DFT results

Within PBEsol, wurtzite GaN (-2% isotropic strain within the (0001) plane) is found to have a volume per atom of 11.0 Å³/atom. Measurements on unstrained GaN (P63mc) find a volume of 11.52 Å³/atom (diffraction).

Cd2S3SeZn2 (space group P3m1) (-1.5% isotropic strain within the (0001) plane) was studied in PBEsol, where its energy relative to the unstrained structure equals 3.991 meV/atom and its avg. in-plane stress (+ = tension) equals -1.734 GPa.

AgCrO4Sr2 (space group P4/mmm) was studied in revPBE (remark: not the ground state; doubtful: it includes the strain energy of another functional's geometry), where its ΔH_f equals -1.63 eV/atom.

Sr2ZrTiO6 (space group I4/m) was studied in PBE, where its volume per atom equals 13.3 Å³/atom.

An isolated sheet of ordered W0.5Mo0.5S2 was studied in PBEsol, where its electron affinity equals 4.01 eV.

Within r2SCAN, Ti3C2Ge (space group P63/mmc) is found to have an a-axis lattice constant of 3.093 angstrom, a lattice parameter c of 17.82 angstrom, a theoretical density of 5.405 g/cm³ and a mean NN distance of 2.217 angstrom. In experiments on it, a = 3.07, c = 17.76 Å and the density is 5.55 g/cm³.

KNbO3 (space group Pm-3m) (-2.4% uniaxial strain along [111], other dimensions held) was studied in PBE (remark: doubtful: the result may have an error that comes from the set-up or the analysis), where its effective mass of electrons equals 0.39 m0.

C2Ge2Pb3Sn (space group P3m1) was studied in r2SCAN+SOC, where its N(E) within ~0.2 eV of E_F equals 0.188 states/eV per atom.